Calculated properties

- orthorhombic UGeH [No. 63]: r2SCAN magnetic moment 0.98 μB per atom
- KIn2PuI6 [R3]: r²SCAN+rVV10 magnetic moment 0.50 μB per atom
- orthorhombic Ti12In3Bi [No. 47]: r2SCAN magnetic moment 0.85 μB per atom
- rhombohedral YbMo6Se8 [No. 148]: r2SCAN magnetic moment 0.03 μB per atom
- rhombohedral Y2Ru3Ir [No. 166]: r2SCAN magnetic moment 0.00 μB per atom
- orthorhombic La3Fe2Sn7 [No. 65]: r2SCAN magnetic moment 0.00 μB per atom
- tetragonal UScPt6 [No. 123]: r2SCAN magnetic moment 0.00 μB per atom
- tetragonal Ac2CuRuO6 [No. 87]: r2SCAN magnetic moment 0.30 μB per atom
- monoclinic TlCuOsO5 [No. 15]: r²SCAN+U magnetic moment 0.00 μB per atom
- monoclinic Ni2CrSe6 [No. 12]: r²SCAN+rVV10 magnetic moment 0.29 μB per atom
- monoclinic Na3U2TaN6 [No. 12]: r2SCAN magnetic moment 0.00 μB per atom
- Rb3UNp3S8 [R-3m]: r²SCAN+rVV10 magnetic moment 0.93 μB per atom
- monoclinic PdIrBr6 [No. 12]: r²SCAN+rVV10 magnetic moment 0.00 μB per atom
- cubic Pd3VS4 [No. 215]: r2SCAN magnetic moment 0.00 μB per atom
- tetragonal Ti2FePt9 [No. 123]: r2SCAN magnetic moment 0.00 μB per atom
- Ba2Fe2OS2F2 [I4/mmm]: r2SCAN magnetic moment 0.00 μB per atom
- KAg2VCl6 [R3]: r²SCAN+U+rVV10 magnetic moment 0.20 μB per atom
- monoclinic RbCrP2Se3S4 [No. 5]: r²SCAN+rVV10 magnetic moment 0.00 μB per atom
- orthorhombic W3Fe [No. 65]: r2SCAN magnetic moment 0.00 μB per atom
- triclinic BaAuS6 [No. 2]: r²SCAN+rVV10 magnetic moment 0.00 μB per atom
- monoclinic ZrTi2Cu2Zn2 [No. 12]: r2SCAN magnetic moment 0.00 μB per atom
- monoclinic CuNpBr6 [No. 5]: r²SCAN+U+rVV10 magnetic moment 0.25 μB per atom
- tetragonal NaTl4F12 [No. 139]: r2SCAN magnetic moment 0.00 μB per atom
- orthorhombic YCrS3 [No. 62]: r2SCAN magnetic moment 0.00 μB per atom
- trigonal LiTl2RuCl6 [No. 164]: r²SCAN+rVV10 magnetic moment 0.00 μB per atom
- orthorhombic EuNiGe2 [No. 63]: r2SCAN magnetic moment 0.00 μB per atom
- orthorhombic V12Fe3Ni [No. 47]: r2SCAN magnetic moment 0.03 μB per atom
- orthorhombic LaY2Ir [No. 62]: r2SCAN magnetic moment 0.09 μB per atom
- orthorhombic Sc3MgIn [No. 63]: r2SCAN magnetic moment 0.16 μB per atom
- ZrCoAl [Pnma]: r2SCAN magnetic moment 0.00 μB per atom
- trigonal KTlReBr6 [No. 163]: r²SCAN+rVV10 magnetic moment 0.00 μB per atom
- orthorhombic MnCo3 [No. 71]: r2SCAN magnetic moment 2.27 μB per atom [lab value: Co0.75Mn0.25 (alloy, Fm-3m): saturation moment per atom = 0.5 μB (magnetisation)]